LaCoZn3 in Pm-3m, No. 221, under 5 GPa pressure by WC => net spin moment 0.0 Bohr magnetons per atom
CrGaB2O6 in R-3, +2.25% uniaxial strain along [0001] by WC (remark: doubtful) => orientationally averaged effective hole mass (harmonic average) 4.141 mₑ
cubic Laves phase NpOs2 by r²SCAN => cell volume per atom 18 Å^3/atom; vs experiment: volume = 17.78 Å³/atom (diffraction)
PuRu2Si2 in Fmmm, +3.6% biaxial strain in the (001) plane by optB86b-vdW (remark: not the ground state) => net spin moment 0.0 Bohr magnetons per atom
GaSeS in P1, No. 1 by GGA-PBEsol (remark: without LO-TO splitting) => ω_max(Γ) 376 cm⁻¹
Zr2CrMnCo2 in Cmcm, No. 63, (100)-plane biaxial strain: -3% by GGA-PBEsol => cell volume per atom 13 Å^3/atom
Mn3Pt2Fe3 in R-3m, No. 166, under 1.5 GPa pressure by GGA-PBEsol (remark: not the ground state) => density of states within about 0.2 eV of the Fermi energy 1.065 states/eV per atom, spin polarisation of the electronic states near the Fermi level 7.16 %, maximum atom-resolved spin moment 3.068 μB
SnMo3Se2Te6 in P3m1, No. 156 by rev-vdW-DF2 => ΔH_f -0.2 eV per atom
NaAlSe2 in I-42d, No. 122 by HSE => length of lattice vector a 6.572 Å, lattice parameter c 9.797 Å, ρ 3.263 g/cc, nearest-neighbor distance averaged over all atoms 2.519 Å, minimum distance from Na to its nearest neighbors 2.901 Å, distance from sodium to the furthest atom in its first coordination sphere 2.901 Å
Pd2Ag in I4/mmm, No. 139 by GGA-PBEsol => bulk modulus B_0 172 GPa
VRuCoSi3 in Pmm2, No. 25 by MACE-MPA-0 (machine-learned potential) => cell volume per atom 15 Å^3/atom
Mg2GdLi in I4/mmm, No. 139 by HSE => polycrystalline longitudinal sound velocity 3.639 km/s, shear sound speed (polycrystalline) 1.844 km/s, Debye temperature from elastic constants 210.6 K
Sr2BiTaO6 in C2/m, No. 12, cell parameters taken from Ba2BiTaO6 by LDA => calculated lowest direct bandgap 2.521 eV
HfMo3Cr2N6 in P3m1, No. 156 by MACE-MPA-0 (machine-learned potential) => ΔH_f -0.5 eV per atom
U2Nb in P6/mmm, No. 191 by PET-MAD-S 1.6 (machine-learned potential) => bulk modulus B_0 132 GPa
In5GaSb5As in P3m1 by r²SCAN => cell volume per atom 33 Å^3/atom
33R-SiC, (10-10)-plane biaxial strain: +1.2% by PET-OMAD-S (machine-learned potential) => cell volume per atom 11 Å^3/atom; vs experiment: unstrained SiC (P3m1): volume = 10.33 Å³/atom (diffraction)
C3H9ClPb in P2_1/m, No. 11, under 4 GPa pressure by LDA (remark: doubtful) => orientationally averaged effective hole mass (harmonic average) 1.792 mₑ
B2 ScRu by PET-OMat-S (machine-learned potential) => cell volume per atom 17 Å^3/atom; vs experiment: volume = 16.43 Å³/atom (diffraction)
Sn3Ge4Si3 in Imm2, No. 44, (001)-plane biaxial strain: -0.75% by HSE => cell volume per atom 25 Å^3/atom
Hf4Co3Au in Pm, No. 6, cell parameters taken from Hf4Pt3Au by GGA-PBEsol => density of states within about 0.2 eV of the Fermi energy 0.838 states/eV per atom
Mo3Pt3Co2 in Pmm2, No. 25 by GGA-PBEsol => net spin moment 0.4 Bohr magnetons per atom
Ag3Ba2SrAsSb2 in Amm2, No. 38 by PET-OMat-S (machine-learned potential) => lowest q = 0 optical phonon frequency ν_opt (minus sign if imaginary) -43.20 cm⁻¹
LaRuC2 in Cmcm, No. 63 by MS1 => calculated band-gap energy 0.0 eV